First-principles data

With DD-PBE0, we obtain for hexagonal ThTlInF6 in P-6 a computed VBM–CBM gap of 4.3 eV.

Calculations on cubic Fr2KLaI6 in Fm-3m with PBE0 yield a computed VBM–CBM gap of 5.1 eV.

Calculations on monoclinic RbNaAg2Se2Te4 in C2 with evGW0@r2SCAN yield a computed VBM–CBM gap of 0.6 eV.

Calculations on rhombohedral Ga5As4Sb in R3m (pressure: 1.5 GPa) with PBE0 yield a computed VBM–CBM gap of 1.2 eV.

With DFT-LDA, we obtain for orthorhombic AlNbO4 in Cmmm (ε = +3% along [100], all other strain components zero) a computed VBM–CBM gap of 1.3 eV.

Calculations on monoclinic KAgZn3O4 in Cm with r2SCAN+SOC yield a computed VBM–CBM gap of 0.7 eV.

Calculations on tetragonal ScAl5N6 in P-4m2 (+1.6% (110) biaxial strain, out-of-plane dimension fixed) with GW (G₀W₀@r2SCAN) yield a computed VBM–CBM gap of 4.1 eV.

Calculations on Ba2MgSeO6 in Fm-3m with hybrid DFT (HSE06) yield a computed VBM–CBM gap of 2.9 eV.

With DFT (r2SCAN), we obtain for trigonal InAlP2 in P3m1 (pressure: 2 GPa) a computed VBM–CBM gap of 1.8 eV. As measured, In0.5Al0.5P (zincblende random alloy, F-43m) has a smallest direct gap of 2.6 eV (film, low-temperature optical absorption).

With DFT-LDA, we obtain for CeCuSeTe in R-3m a computed VBM–CBM gap of 0.0 eV.

Calculations on trigonal Nb3MoAl2C2 in P3m1 with DFT (PBEsol) yield a computed VBM–CBM gap of 0.0 eV.

With WC, we obtain for 9R-BaRuO3 (under uniaxial strain of +1.6% in the [0001] direction) a computed VBM–CBM gap of 0.0 eV.